Computed values

Q: What does B1WC give for ZrSnTe4 [Cmc21] (+2.25% uniaxial strain along [010], other dimensions held)?
A: The calculated direct gap Eg,dir is 1.022 eV.

Task: estimate the SCAN+rVV10 result for PdS2Br6 [P-1] (on the lattice of PdSe2Br6).
Answer: calculated direct gap Eg,dir 1.578 eV

Q: What does PBEsol give for Al5 As6 Ga1 [Pmm2] (-1.2% biaxial strain in the (001) plane)?
A: The calculated direct gap Eg,dir is 1.332 eV.

Q: What does revM06 give for ThRhP [F-43m]?
A: The calculated direct gap Eg,dir is 3.004 eV.

Task: estimate the r2SCAN+rVV10 result for CdPbMg2O4 [Pmm2].
Answer: calculated direct gap Eg,dir 1.891 eV

Q: What does HSE06 give for Sc1 Se3 Y1 [P21/m]?
A: The calculated direct gap Eg,dir is 1.929 eV, the hole eff. mass (directional harmonic avg.) is 0.536 m_e, the shear modulus (VRH average) is 21.39 GPa, the E_VRH is 53.66 GPa, the VRH Poisson's ratio is 0.255 and the polycrystalline longitudinal sound velocity is 3.775 km/s.

Q: What does PBE0 give for O4 Sn2 Ti1 [P42/mbc] (+1.5% biaxial strain in the (001) plane)?
A: The calculated direct gap Eg,dir is 2.816 eV.
Experimentally, O4 Sn2 Ti1 (P42/mbc) has an optical gap of 1.5 eV (roughly, the onset of the photovoltage, at an unstated temperature, by surface photovoltage spectroscopy, on a powder).

Task: estimate the Hartree-Fock result for CuGaSi2O6 [R3] (-1% biaxial strain in the (0001) plane).
Answer: calculated direct gap Eg,dir 13.18 eV

Q: What does PBEsol give for 8H-carborundum [P63mc]?
A: The calculated direct gap Eg,dir is 2.748 eV.
In experiments on SiC (3C, F-43m), the smallest direct gap is 6.0 eV (298 K).

Task: estimate the r²SCAN result for HgZn4S2Te3 [Cm] (-2.25% biaxial strain in the (001) plane).
Answer: calculated direct gap Eg,dir 0.978 eV

Task: estimate the vdW-DF3-opt1 result for fcc argon (at 3 GPa).
Answer: calculated direct gap Eg,dir 9.015 eV
As measured, Ar (Fm-3m) at ambient pressure has a band gap of 14.2 eV (exciton series limit in absorption and reflection).

Task: estimate the HSE06 result for Mg1 Pb2 Se1 Te2 [I4/mmm].
Answer: calculated direct gap Eg,dir 1.540 eV and hole eff. mass (directional harmonic avg.) 0.154 m_e